Computed values

Q: What does PET-OMATPES (a learned potential that was trained on r²SCAN), at its own relaxed structure and not DFT's give for AuCl₃ (space group P2₁/c, monoclinic)?
A: The formation energy is -0.4 eV/atom.
Measurements on AuCl3 (P21/c) find a formation enthalpy of -117.6 kJ/mol (298.15 K).

Task: estimate the vdW-DF-cx result for NbCuCs₂Se₄ (space group Fddd, orthorhombic).
Answer: lattice constant a 5.761 Å, lattice constant b 14.359 Å and lattice constant c 25.139 Å
Measurements on it find a = 5.804, b = 14.486, c = 25.418 Å (293 K, diffraction, on the paper's own axes).